| Crystal | Symmetry | Case | experiment | Method | Remark | Result |
|---|---|---|---|---|---|---|
| cubic bismuth orthosilicate | #220 | V_{O}^{0} | - | r2SCAN meta-GGA | - | net magnetic moment of the vacancy supercell relative to the pristine supercell 0.00 μ_B |
| HfO2: monoclinic HfO2 with 1 Ag, 2 N and 1 H added, and 3 O removed, structure 1dc69f | - | - | - | r2SCAN meta-GGA | - | total energy change from the initial state -0.23 eV |
| B4 zinc monoxide | - | - | band gap = 3.37 eV (wurtzite, bulk) | HSE06 hybrid DFT | - | calculated band gap 2.51 eV |
| monoclinic Cd2Cs2O3 | #12 | - | - | r2SCAN+rVV10 | - | crystal density 5.92 g/cm³; cohesion energy 3.12 eV atom⁻¹ |
| H in Rh with 10 ppm Pt at 140 °C and +0.8 GPa | - | - | - | LDA | positive pressure is hydrostatic tension | migration energy E_m 0.551 eV; E_bind (trap) 0.0132 eV; log10 of the apparent diffusion coefficient in m²/s -13.05; log10 of the permeability in mol m⁻¹ s⁻¹ Pa^(−1/2) -12.76 |
| trigonal SrLi2O2 | #164 | (01-11)-oriented surface | - | r2SCAN meta-GGA | - | ionization potential 3.97 eV |
| Ge2SeS | Pmc21 | (001) surface | Ge2SeS (alloy, Pnma): ionisation energy = 5.6 eV (XPS) | r2SCAN+rVV10 | - | CBM depth below vacuum (semi-local functional) 3.72 eV; ionization energy (IE) calculated with a semilocal XC functional 4.97 eV |
| tetragonal In5CuSe8 | #111 | (001)-oriented surface | - | the study of adsorption in HSE06+D4 (starting from r2SCAN+rVV10's structures) | - | HSE06-D4 adsorption energy of CO -0.55 eV |
| cristobalite-type phosphoryl nitride | #24 | - | - | r2SCAN meta-GGA | - | G 60 GPa; elastic modulus (E) 133 GPa |
| MgO/MnO/CaO/Mo(100) under 1% compressive strain | - | - | - | PBE+U | - | surface work function 2.45 eV; E_order 37.0 meV; film stress × thickness -6.87 N/m; work of separation per unit area 1.58 J m-2 |
| 0.96 µm, 1×10¹⁵ cm⁻³ doped Al2AsSb layer | - | - | - | PBE phonon scattering with HSE06-matched bands in an energy-diffusion equation | - | electron drift velocity v_d at breakdown 0.562 10⁷ cm/s |
| tetragonal Pt2IrMg | #123 | - | - | r2SCAN meta-GGA | - | E_f -0.42 eV atom⁻¹ |
| trigonal Rb26Si6O25 | #147 | - | - | r2SCAN meta-GGA | - | mean atomic volume 21.5 Å³/atom |
| monoclinic ScCu2GeS4 | #8 | - | - | r2SCAN meta-GGA | - | magnetization M 0.00 Bohr magnetons per atom |
| orthorhombic BeMgSe2 | #33 | Li_{Be} | - | r2SCAN+rVV10, against HSE06's band edges | - | donor transition level below the conduction band minimum 4.16 eV; acceptor ionization energy of the dopant 0.79 eV; distance of the deepest charge transition level from the closer band edge 0.79 eV |
| tetragonal magnesium indium selenide | #82 | - | - | HSE06+D3 | - | calculated band gap 2.34 eV |